| Crystal | Symmetry | lab value | Method | Remark | net magnetization [Bohr magnetons per atom] |
|---|---|---|---|---|---|
| cubic potassium trifluoroberyllate | Pm-3m, no. 221 | - | DFT (r2SCAN) | - | 0.0 |
| tetragonal Ca4SbPO | I4mm, no. 107 | - | DFT (r2SCAN) | - | 0.0 |
| trigonal cadmium hydroxide | P31m, no. 157 | - | r²SCAN+D3 | - | 0.0 |
| rhombohedral ScHo3S6 | R3, no. 146 | - | r²SCAN+rVV10 | 4f moments left out | 0.0 |
| orthorhombic IrZr3C | Cmcm, no. 63 | - | DFT (r2SCAN) | - | 0.0 |
| rhombohedral cesium hexabromotungstate(V) | R-3, no. 148 | - | r²SCAN+rVV10 | - | 0.0 |
| monoclinic TaKSe3 | P21, no. 4 | - | DFT (r2SCAN) | - | 0.0 |
| cubic HfRu2Si | Fm-3m, no. 225 | - | DFT-PBE | - | 0.0 |
| cubic PbMnRh2 | Fm-3m, no. 225 | saturation moment per atom 1.03 μB (saturation magnetisation) | DFT-PBE | - | 1.2 |
| cubic RhAsS | P213, no. 198 | - | DFT (r2SCAN) | - | 0.0 |
| cubic GaRu2Mg | Fm-3m, no. 225 | - | DFT-PBE | - | 0.0 |
| tetragonal SnCd8Cs3 | I-4m2, no. 119 | - | DFT (r2SCAN) | - | 0.0 |
| orthorhombic PdGeF8 | Imm2, no. 44 | - | hybrid DFT (HSE06) | - | 0.0 |
| monoclinic AgK3Te5 | P2/m, no. 10 | - | r²SCAN+rVV10 | - | 0.0 |
| monoclinic Zn2Ni3CoP2 | Pm, no. 6 | - | DFT (r2SCAN) | - | 0.1 |
| orthorhombic CoLi2H5 | Cmcm, no. 63 | - | DFT-PBE | - | 0.0 |